{"compound": "RuPdZn2", "space_group": "Fm-3m", "method": "HISS", "calculated band gap [eV]": 0.00}
{"compound": "FrLuSe2", "space_group": "R-3m", "method": "HISS", "calculated band gap [eV]": 2.97}
{"compound": "Ca2YCu3", "space_group": "P4/mmm", "method": "optB88-vdW", "calculated band gap [eV]": 0.00}
{"compound": "BaSr2In3Sn3H3", "space_group": "R3", "method": "HSE06 hybrid DFT", "calculated band gap [eV]": 0.84}
{"compound": "Ca2CoO3", "space_group": "P-3m1", "system": "in the Ca2MnO3 lattice", "method": "DFT (PBEsol)", "calculated band gap [eV]": 0.00}
{"compound": "Sr3Hg2Mg2P4", "space_group": "P-3m1", "method": "HSE06 hybrid DFT", "calculated band gap [eV]": 0.00}
{"compound": "wolframite-type MgMoO4", "space_group": "P2/c", "method": "HSE06 hybrid DFT", "calculated band gap [eV]": 3.95, "expt.": "MgMoO4 (C2/m): band gap 4.97 eV (single crystal, optical absorption edge)"}
{"compound": "zirconium trisulphide (ZrS3)", "space_group": "P21/m", "system": "uniaxial [100] strain of +2%", "method": "HSE06+D3", "calculated band gap [eV]": 1.94, "expt.": "unstrained ZrS3 (P21/m): band gap 1.91 eV"}
{"compound": "ordered Ge0.75Si0.25", "space_group": "Pmma", "system": "+3% biaxial (010) strain at constant perpendicular cell length", "method": "DFT (PBEsol)", "calculated band gap [eV]": 0.00}
{"compound": "Co2Ge2Si", "space_group": "P-3m1", "method": "HISS", "calculated band gap [eV]": 0.00}
{"compound": "HfNb2WO10", "space_group": "P4mm", "method": "PBEsol+U", "calculated band gap [eV]": 1.62}
{"compound": "Li2RaGeSe4", "space_group": "I-42m", "system": "under biaxial strain of -1.6% in the (001) plane", "method": "r2SCAN meta-GGA", "calculated band gap [eV]": 1.89}